Q: What does r2SCAN meta-GGA give for AgAuZn2 (Cm)?
A: The mean atomic volume is 15.6 A^3/atom.
In experiments on AgAuZn2 (Fm-3m), the volume is 15.60 Å³/atom (diffraction).

Task: estimate the r2SCAN meta-GGA result for Ti4SnP2S (P-6m2).
Answer: mean atomic volume 16.7 A^3/atom

Task: estimate the r2SCAN meta-GGA result for Sm₄Ge₃S₁₂ (R3c).
Answer: mean atomic volume 22.4 A^3/atom

Q: What does r2SCAN+U give for FeOF (P42/m)?
A: The mean atomic volume is 10.9 A^3/atom.

Task: estimate the r2SCAN meta-GGA result for intermetallic Sr₄Pd₃Pt (Pmm2).
Answer: mean atomic volume 26.9 A^3/atom

Q: What does r2SCAN+rVV10 give for In₂ZrCl₅F (I4mm)?
A: The mean atomic volume is 26.2 A^3/atom.

Task: estimate the r2SCAN+rVV10 result for C₂₆H₃₀Co₂N₁₆O₆ (P-1).
Answer: mean atomic volume 9.6 A^3/atom

Task: estimate the r2SCAN+U result for Cu₃Ir₄O₁₂ (copper iridium oxide) (Im-3).
Answer: mean atomic volume 10.7 A^3/atom

Task: estimate the r2SCAN meta-GGA result for Cs₂RbK₂ReO₆ (C2/m).
Answer: mean atomic volume 18.9 A^3/atom

Q: What does r2SCAN meta-GGA give for intermetallic Y₃Ni₃Zn₈ (Immm)?
A: The mean atomic volume is 16.5 A^3/atom.

Task: estimate the r2SCAN meta-GGA result for Zn4GaAl5 (C2/m).
Answer: mean atomic volume 16.0 A^3/atom

Task: estimate the r2SCAN meta-GGA result for intermetallic Mg₆ZnGa₂ (Immm).
Answer: mean atomic volume 22.3 A^3/atom

Task: estimate the r2SCAN meta-GGA result for SrPt₂B₂C (I4/mmm).
Answer: mean atomic volume 13.4 A^3/atom

Q: What does r2SCAN+rVV10 give for C₉H₂₀Br₄ClN (I-4)?
A: The mean atomic volume is 10.9 A^3/atom.
When it is measured, the volume is 11.22 Å³/atom (123 K, diffraction).

Q: What does r2SCAN+U give for K2Ni3F8 (C2/m)?
A: The mean atomic volume is 14.8 A^3/atom.

Q: What does r2SCAN meta-GGA give for HfZrFe₂Ir₂Al₂ (P-4m2)?
A: The mean atomic volume is 14.6 A^3/atom.